formula	symmetry	case	theory	theoretical E$_{g}$ [eV]	measured
cubic K$_{6}$OTe$_{2}$	Fm$\bar{3}$m, cubic	-	HSE06	2.2	-
orthorhombic Cu$_{3}$SbSe$_{3}$	Pnma, orthorhombic	-	HSE06	1.3	optical gap 0.95 eV (roughly, from a Tauc plot for an indirect gap, at room temperature, by optical absorption, on a powder)
Cd8Al8BiSb7Te8	P1	-	HSEsol	1.7	-
rhombohedral Ag$_{2}$Ta$_{4}$O$_{11}$	R$\bar{3}$c, rhombohedral	start: r²SCAN	GW (G0W0 from r2SCAN)	4.3	band gap 3.9 eV (powder)
monoclinic ZnIn$_{2}$TeS$_{3}$	Pm, monoclinic	-	HSE06	0.4	-
scheelite-type PbWO$_{4}$	-	-	r2SCAN+rVV10	3.5	band gap 3.9 eV (scheelite)
beta-Si$_{3}$N$_{4}$	P6$_{3}$/m, hexagonal	-	HSE06	5.8	Si3N4 (amorphous): band gap 5.0 eV (stoichiometric)
orthorhombic CsInTe	Cmcm, orthorhombic	-	HSE06	0.0	-